Q: What does DFT (PBE) give for the (010) surface of Hf2TiCN2 (Imm2) (9.0 Å film)?
A: The density of states N(E) averaged over approximately EF ± 0.2 eV is 0.288 states/eV per atom.

Q: What does HSE06 hybrid DFT give for BaSrS3 (No. 109)?
A: The calculated electronic band gap is 2.5 eV.

Task: estimate the r2SCAN meta-GGA result for the neutral O vacancy (V_O) (3-fold site) in Hf2ZrSnO8 (No. 42) (24 atoms/cell) (remark: doubtful: a label or description may not fit the structure that was computed).
Answer: average nearest-neighbor outward relaxation at the defect site 0.122 angstrom and greatest distance moved by any host atom 0.995 angstrom

Q: What does DFT (PBE) give for the (001) surface of LuNbO4 (No. 13) (5.2 Å thin film)?
A: The E_surf is 0.8 J m⁻².

Task: estimate the DFT (PBE) result for the (110) surface of zincblende GaN (No. 216) (9.5 Å thin film) (remark: doubtful: it includes the strain energy of another functional's geometry).
Answer: E_surf 1.9 J m⁻²

Task: estimate the MACE-MPA-0+D3(BJ) (machine-learned potential) result for the neutral Pt vacancy (V_Pt) in HfPtSi (No. 216) (24-site supercell, all Δμ = 0 relative to the elemental phases).
Answer: formation energy E_f 2.9 eV

Task: estimate the LDA (VWN) result for a free-standing 2D crystal of MoSSe (No. 156) (2 monolayers).
Answer: calculated electronic band gap 1.2 eV
As measured, MoSSe (P3m1) has an optical gap of 1.68 eV (film, 1 layer, photoluminescence).

Q: What does DFT (PBEsol) give for Pb replacing Al (Pb_Al) (site 3 of 3) in ordered AlP0.2As0.8 (No. 119) (substitution level 1/25)?
A: The lattice constant a is 4.007 angstrom, the unit-cell parameter c is 28.35 angstrom, the average distance from the impurity site to the 4 nearest atoms is 2.748 angstrom and the lattice volume change on a per-atom basis is 1.590 %.

Task: estimate the DFT (PBEsol) result for Cl replacing Se (Cl_Se) in CdMnSeTe (No. 8) (substitution level 1/8).
Answer: calculated E_LUMO − E_HOMO 0.000 eV

Task: estimate the DFT-LDA result for Cu3Al2 (No. 12).
Answer: density of states N(E) averaged over approximately EF ± 0.2 eV 0.202 states/eV per atom

Task: estimate the r2SCAN meta-GGA result for Ir4Pd (C2/m).
Answer: calculated electronic band gap 0.0 eV

Task: estimate the HSE06 hybrid DFT result for cubic Ag2O (No. 224).
Answer: calculated electronic band gap 1.2 eV
Experimentally, it has a band gap of 1.2 eV (300 K).